Simulation summary

Al2NP [P-4m2]; GGA-PBEsol; bulk modulus: 125 GPa
ordered In0.5Al0.5P [R3m], +1.2% [11-20] uniaxial strain; r²SCAN; hole mass (harmonic mean over directions): 0.292 m_e; energy relative to the unstrained cell: 1.120 meV/atom; uniaxial stress, positive in tension: 1.292 GPa
iron(II) selenide [Cmme], -1.5% [010] uniaxial strain; LDA; theoretical band gap: 0.0 eV
W3ReS8 [P-6m2]; PBE+D3(BJ); energy of formation: -0.8 eV per atom
TaSbO5 [P2/m], (001) plane strained biaxially by +1.6%; GGA-PBE; energy relative to the unstrained cell: 7.953 meV/atom; mean in-plane stress, positive in tension: 5.770 GPa
ordered TiSi0.5Ge0.5 [Pmmm], (001) plane strained biaxially by +1%; PBE+SOC; theoretical band gap: 0.0 eV
Mg3CdZn2Te6 [Pm]; HSE06@PBE; theoretical smallest direct gap: 1.918 eV
ordered Hf0.75Zr0.25O2 [P-4m2]; PBE0@PBE; theoretical band gap: 7.1 eV
Rb4HgP2 [R-3m]; r²SCAN; theoretical band gap: 1.1 eV
trigonal tellurium [P3_121]; PBE+D3(BJ); lattice constant a: 4.302 Å; lattice constant c: 5.951 Å; density: 6.663 g/cm³ [experiment: a = 4.45, c = 5.93 Å (298 K), density = 6.25 g/cm³ (hexagonal-rhombohedral)]
tetramanganese nitride [Pm-3m]; GGA-PBEsol (remark: doubtful); density of states within about 0.2 eV of the Fermi level: 0.967 states/eV per atom; spin polarisation near the Fermi level: 59.44 %; largest spin moment on one atom: 3.049 μB [experiment: ordered moment = 0.9 μB (for Mn, face-centre Mn site, antiparallel to corner Mn)]
indium monosulfide [R3m]; GLLB-SC; theoretical band gap: 1.6 eV [experiment: InS (β, orthorhombic, Pnnm): band gap = 2.07 eV (indirect)]
ordered Cd0.5Hg0.5Se [P-4m2]; CHGNet 0.3.0 (machine-learned potential); shear modulus (Hill average): 4.13 GPa; Young's modulus (Hill average): 11.99 GPa; elastic constant C11: 53.51 GPa; elastic constant C12: 35.21 GPa; elastic constant C13: 38.80 GPa; elastic constant C33: 45.30 GPa
Sc4In3YN8 [Pm], (001) plane strained biaxially by +1.6%; PET-MAD-S 1.6 (machine-learned potential); energy relative to the unstrained cell: 8.024 meV/atom; mean in-plane stress, positive in tension: 6.421 GPa
rock-salt tin antimonide, (001) plane strained biaxially by +1.6%; SevenNet-l3i5 (machine-learned potential); lowest optical phonon at the zone centre (negative if imaginary): -63.60 cm⁻¹
Tl3ClBr2 [P-6m2], (0001) plane strained biaxially by -2.4%; GGA-PBE; lattice constant a: 4.476 Å; lattice constant c: 12.54 Å; density: 6.168 g/cm³; mean distance to the nearest neighbour: 3.307 Å; shortest distance from Cl to its first shell of neighbours: 3.258 Å; longest distance from Cl to its first shell of neighbours: 3.258 Å
HfNb2O6 [C222]; GGA-PBE; density of states within about 0.2 eV of the Fermi level: 0.606 states/eV per atom
ordered Na2Se0.25S0.75 [Pm-3m]; AM05; hole mass (harmonic mean over directions): 0.935 m_e
ordered PbSe0.5Te0.5 [Pmc2_1]; GGA-PBEsol; lattice constant a: 4.439 Å; lattice constant b: 4.440 Å; lattice constant c: 12.70 Å; density: 8.240 g/cm³; mean distance to the nearest neighbour: 3.032 Å; shortest distance from Te to its first shell of neighbours: 3.112 Å
MnVC2 [P-6m2]; LDA; density of states within about 0.2 eV of the Fermi level: 0.330 states/eV per atom
ScB7N8 [P-6m2]; vdW-DF2 (remark: doubtful: it includes the strain energy of another functional's geometry); energy of formation: -0.5 eV per atom
Ge2Sc2STe4 [Cm]; SevenNet-l3i5 (machine-learned potential); energy of formation: -0.7 eV per atom
Cu2InScO4 [P-3m1]; GGA-PBE; elastic constant C33: 331.0 GPa; elastic constant C44: 19.29 GPa; Poisson's ratio (Hill average): 0.355; longitudinal speed of sound in a polycrystal: 5.853 km/s; transverse speed of sound in a polycrystal: 2.772 km/s; elastic Debye temperature: 388.3 K
ordered Si0.5Ge0.5 [P6_3mc], (0001) plane strained biaxially by -1.5%; PET-OMat-S (machine-learned potential); lowest optical phonon at the zone centre (negative if imaginary): 54.72 cm⁻¹
zinc-blende copper(I) chloride; GGA-PBE; mean electron mass: 0.22 electron masses [experiment: electron mass = 0.5 m_e (quoted handbook value)]
Ti2CoCu [P4/mmm]; GGA-PBEsol; energy of formation: -0.2 eV per atom
CsGaS2-mC16, (001) plane strained biaxially by +2.4%; PET-OMAD-S (machine-learned potential); energy relative to the unstrained cell: 2.513 meV/atom; mean in-plane stress, positive in tension: 0.522 GPa
lead scandium tantalate [P4/mmm], at 8 GPa; GLLB-SC (remark: doubtful); hole mass (harmonic mean over directions): 0.610 m_e
InGa4AlN6 [Cm]; HSE06@PBE; theoretical band gap: 2.8 eV
Zr2TaNb2N5 [Imm2], +1% uniaxial strain along [100]; r²SCAN; density of states within about 0.2 eV of the Fermi level: 0.376 states/eV per atom; uniaxial stress, positive in tension: 2.973 GPa
NaAlAsI [Fmmm], (010) plane strained biaxially by +1%; GGA-PBE; volume: 29 Å³ per atom
ordered Ge2.5Si0.5N4 [I-4], +2.25% [100]/[001] shear strain; r²SCAN; theoretical smallest direct gap: 2.804 eV